We ran r2SCAN+rVV10 on Mg₈Se₂S₅Cl₂ (space group No. 71) and found that its mean atomic volume is 19.0 A^3/atom.
We ran r²SCAN on BaRu₂Si₂ (space group No. 70) and found that its mean atomic volume is 20.3 A^3/atom.
When Ti₅N₆ (space group No. 36) is calculated with r²SCAN, the mean atomic volume is 10.2 A^3/atom.
When Sc2Ti6TaN11 (space group P-1) is calculated with r²SCAN, the mean atomic volume is 10.8 A^3/atom.
We ran r²SCAN on Cu2CdSiS4 (space group Pmn21) and found that its mean atomic volume is 19.1 A^3/atom. In the lab, it shows a volume of 19.24 Å³/atom (diffraction).
When Ba₃AgCrN₃ (space group No. 176) is calculated with r²SCAN, the mean atomic volume is 23.5 A^3/atom.
When Na₇TlCl₈ (space group No. 123) is calculated with r2SCAN+rVV10, the mean atomic volume is 23.4 A^3/atom.
We ran r²SCAN on Ba₂₆YO₂₆N (space group No. 164) and found that its mean atomic volume is 21.1 A^3/atom.